## defect chalcopyrite HgGa2Se4
r2SCAN results
lowest zone-center optical phonon frequency (negative if imaginary): 47.45 cm-1

## HfTi2VSe8 [Pmmm]
HSE06 results
maximum spin magnetic moment on a single atom: 1.749 μ_B

## orthorhombic Ag2MnCoO3 [P212121, #19]
r2SCAN results
maximum spin magnetic moment on a single atom: 4.410 μ_B

## trigonal Co3PdPt2 [P3m1, #156]
MACE-MPA-0 (machine-learned potential) results
remark: without LO-TO splitting
highest optical phonon frequency at Γ: 247 cm-1

## SiO2 [Fddd], +1% biaxial strain in the (001) plane
BLYP results
electron band mass: 0.65 m₀
observed: SiO2 (amorphous): electron mass 0.5 m_e (film, tunnelling effective mass, thermally grown thin oxide, Fowler-Nordheim tunnelling)

## orthorhombic ZrTaNbN3 [Amm2, #38], +1.5% uniaxial strain parallel to [100]
PBEsol results
longest Zr–neighbour distance in the first coordination sphere: 2.302 Å
average lateral strain: -0.318 %

## rhombohedral PbSiSe3 [R3m, #160], -1.6% biaxial strain parallel to (0001)
rev-vdW-DF2 results
mean atomic volume: 24.9 A^3/atom

## monoclinic CaAu2ZrS4 [Pc, #7]
SevenNet-l3i5 (machine-learned potential) results
K0: 42 GPa

## hexagonal CuS
PET-OMat-S (machine-learned potential) results
mean atomic volume: 17.1 A^3/atom
observed: volume 17.04 Å³/atom (diffraction)

## cubic AgTaO3 [Pm-3m, #221]
GW (G0W0@LDA) results
computed Eg^dir: 3.833 eV

## PbI2, 2D form
r2SCAN results
lowest zone-center optical phonon frequency (negative if imaginary): 54.72 cm-1

## HfSnS2Se2, sheet
r2SCAN results
remark: doubtful
VBM depth below vacuum: 6.43 eV

## monoclinic InGaAl2O6 [Cm, #8], under biaxial strain of -3% in the (010) plane, other dimensions fixed
PBEsol results
remark: without LO-TO splitting
highest optical phonon frequency at Γ: 830 cm-1

## trigonal NiCu2Al3 [P-3m1, #164]
PBE results
(ρλ)_ab: 11.97 10⁻¹⁶ Ω m²
c-axis resistivity scaling figure of merit (ρ0λ): 12.90 10⁻¹⁶ Ω m²
Hill-averaged Poisson ratio: 0.331
polycrystalline longitudinal elastic wave velocity vl: 5.934 km s⁻¹
polycrystalline shear wave velocity: 2.982 km s⁻¹
ΘD (elastic): 425.0 K

## hexagonal K2HgAs [P63/mmc, #194]
PBE results
average DOS within approximately ±0.2 eV of the Fermi level: 0.491 states/eV per atom

## tetragonal RbSrInP2 [P-4m2, #115]
PET-MAD-S 1.6 (machine-learned potential) results
second-order elastic constant C44: 3.47 GPa

## monoclinic Ti2NiCu [P21/m, #11], -0.75% uniaxial strain parallel to [001]
EAM (force field) results
mean atomic volume: 14.5 A^3/atom

## trigonal MgZn5Se3Te3 [P3m1, #156]
PBEsol results
hole eff. mass (directional harmonic avg.): 0.241 m₀
arithmetic mean of the Voigt and Reuss shear moduli: 21.86 GPa
VRH Young's modulus: 57.65 GPa
second-order elastic constant C11: 85.39 GPa
second-order elastic constant C12: 40.21 GPa

## rhombohedral ScGa2Al2N5 [R3m, #160], pressurized to 2.5 GPa
LDA results
electron band mass: 1.46 m₀

## Ti2Se3S3, 2D form, cell parameters taken from Hf2Se3S3
PBE results
remark: without LO-TO splitting
highest optical phonon frequency at Γ: 547 cm-1

## HfTaSe4, sheet, +2% biaxial strain in its plane
PBE results
mean NN distance: 2.643 Å
geometric thickness (center to center of the outermost atoms): 3.202 Å
shortest bond length from Se to its first coordination sphere: 2.629 Å
longest Se–neighbour distance in the first coordination sphere: 2.694 Å

## tetragonal Pt2CuAl [P4/mmm, #123], -1.5% uniaxial strain parallel to [110]
LDA results
cell parameter a: 3.895 Å
c-axis length: 3.509 Å
ρ: 14.99 g/cm³
mean NN distance: 2.621 Å
shortest bond length from Pt to its first coordination sphere: 2.621 Å
longest Pt–neighbour distance in the first coordination sphere: 2.774 Å

## orthorhombic Sc2InN3 [Immm, #71], pressurized to 6 GPa
LDA results
computed Eg^dir: 1.554 eV

## orthorhombic CoMnP [Pnma, #62]
PBEsol results
E_form: -0.72 eV/atom